At the RPBE level, ilmenite cadmium metastannate (R-3) (in the CaSnO3 lattice) shows a computed smallest direct gap of 1.268 eV. When unstrained CdSnO3 (ilmenite, R-3) is measured, the band gap is 3.07 eV.

According to PBE, trigonal Ga3AlN4 (P3m1) has a lowest optical phonon at the zone centre (negative if imaginary) of 108.6 cm⁻¹.

According to MACE-MPA-0 (machine-learned potential), rhombohedral SbGaN2 (R3m) has a volume of 17.3 Å³ per atom.

According to r2SCAN+rVV10, hexagonal AgAl (P-6m2) has a density of states within about 0.2 eV of the Fermi level of 0.216 states/eV per atom, a mean Fermi velocity of 10.41 10⁵ m/s, a Drude plasma energy (mean over directions) of 6.679 eV, a Drude plasma energy (in the basal plane) of 6.643 eV, a Drude plasma energy (along c) of 6.752 eV and a resistivity times mean free path, ρλ (mean over directions) of 13.31 10⁻¹⁶ Ω m².

According to r2SCAN, trigonal Li13Sn5 (P-3m1) (under uniaxial strain of +0.8% in the [1-100] direction) has a volume of 18.1 Å³ per atom. Experimentally, unstrained Li13Sn5 (P-3m1) has a volume of 18.20 Å³/atom (diffraction).

According to rev-vdW-DF2, trigonal WMoSeTe3 (P3m1) (-2% equibiaxial strain in (0001)) has a lattice constant a of 3.408 Å, a lattice constant c of 13.95 Å, a density of 8.780 g/cm³, a mean distance to the nearest neighbour of 2.663 Å, a shortest distance from Se to its first shell of neighbours of 2.552 Å and a longest distance from Se to its first shell of neighbours of 2.552 Å.

At the PBEsol level, zinc-blende AlP (F-43m) shows a density of 2.350 g/cm³, a mean distance to the nearest neighbour of 2.369 Å, a lattice constant a of 5.471 Å and a mean distance from the Al site to its 4 nearest neighbours of 2.369 Å. In the lab, it shows a density of 2.42 g/cm³ and a = 5.463 Å (synthesised from stoichiometric elements, X-ray diffraction).

At the SevenNet-l3i5 (machine-learned potential) level, trigonal CrWCN (P3m1) shows a volume of 9.5 Å³ per atom.

At the MACE-MPA-0 (machine-learned potential) level, tetragonal ScYAl2O6 (P4/mmm) shows a lowest optical phonon at the zone centre (negative if imaginary) of -252.1 cm⁻¹.

At the PBEsol+U level, trigonal TiO2 (titanium dioxide) (P3221) (remark: doubtful) shows a hole mass (harmonic mean over directions) of 1.731 m_e. When TiO2 (anatase, I41/amd) is measured, the hole mass is 0.8 m_e (298 K).

At the PET-OMat-S (machine-learned potential) level, β-sodium disulfide (P63/mmc) (+0.5% equibiaxial strain in (0001)) shows an energy relative to the unstrained cell of 0.249 meV/atom and a mean in-plane stress, positive in tension of 0.351 GPa.

According to PBEsol, HfTiO4 (P21) (+1% uniaxial strain along [001]) has an energy relative to the unstrained cell of 0.633 meV/atom and a uniaxial stress, positive in tension of 2.309 GPa.